Simulation summary

formula & space group & method & remark & heat of formation [eV per atom] & experimental value \\
\hline
Ta2MoN3 (tantalum molybdenum nitride) & P-62m & PBEsol & - & -1.06 & - \\
TaWMo2 intermetallic & F-43m & SevenNet-l3i5 (machine-learned potential) & - & -0.13 & - \\
NbVC (niobium vanadium carbide) & P3m1 & r2SCAN & - & -0.55 & - \\
TaMo2 intermetallic & I4/mmm & PBE & - & -0.17 & - \\
B2 IrAl & Pm-3m & PBE & doubtful: it includes the strain energy of another functional's geometry & -0.90 & formation enthalpy = -185 kJ/mol, or -0.961 eV per atom (give or take 0.018, by direct synthesis calorimetry) \\
TiNbCAs & P4/mmm & AM05 & - & -0.23 & - \\
Sc2ZnCd & Fm-3m & LDA & - & -0.36 & - \\
RuPtAgAl intermetallic & F-43m & PBEsol & - & -0.15 & - \\
ordered Sn0.25Si0.75 & P3m1 & PET-OMat-S (machine-learned potential) & - & 0.15 & - \\
GaBP2 & P3m1 & r2SCAN & - & -0.19 & - \\
ordered Cd0.5Hg0.5S & Cm & PBEsol & - & -0.39 & - \\
ordered Al0.75Ga0.25P & P-43m & PBEsol & - & -0.53 & - \\
Heusler TiRu2Al & Fm-3m & r2SCAN & doubtful: it includes the strain energy of another functional's geometry & -0.82 & - \\
ZrWAlC & P63mc & MACE-MPA-0 (machine-learned potential) & - & -0.39 & - \\
Mo2SbP & P-6m2 & PBE & - & -0.18 & - \\
Nb2CAs MAX phase & - & MACE-MPA-0 (machine-learned potential) & - & -0.65 & - \\